Sr3Cu2O7 (strontium copper oxide) (I4/mmm), Ca(Sr) (9-fold site), 1/12 substitution; rev-vdW-DF2 (remark: doubtful: it includes the strain energy of another functional's geometry); energy of substitution: 0.1 eV
PbTe3 (lead telluride) (P4/nmm), Cl(Te) (next to 6 Te), 1/24 substitution; r²SCAN; density of electronic states g(E) within roughly 0.4 eV on either side of the Fermi level: 0.420 states/eV per atom
YbFe2Ge2 (ytterbium iron germanide) (I4/mmm), (100) facet, 3.9 Å slab; HISS; calculated energy gap: 0.0 eV [measured: bulk YbFe2Ge2 (I4/mmm): band gap = 0 eV (a metal, no gap)]
1T-TaS2 (P-3m1), I substituting for S, 5.56% I; vdW-DF2; density of electronic states g(E) within roughly 0.4 eV on either side of the Fermi level: 0.399 states/eV per atom
Fe3Pd4Ni (I4/mmm); r²SCAN; density of electronic states g(E) within roughly 0.4 eV on either side of the Fermi level: 0.644 states/eV per atom; degree of spin polarisation around E_F: -60.84 %; max. atomic spin moment m_s: 3.376 μB
Sn2Ni4SeS5 (Cm); LDA (remark: doubtful: it includes the strain energy of another functional's geometry); heat of formation: -0.5 eV atom⁻¹
Hf2Sb (I4/mmm), (001) surface, 9.4 Å film; r²SCAN; mean NN distance: 2.988 angstrom; slab thickness between the outermost nuclei: 7.671 angstrom; separation of the closest pair of atoms: 2.980 angstrom
GeSi14Sn (P1); HSE; calculated gap between the highest occupied and lowest unoccupied levels: 0.172 eV; calculated largest energy gap near the Fermi level: 0.203 eV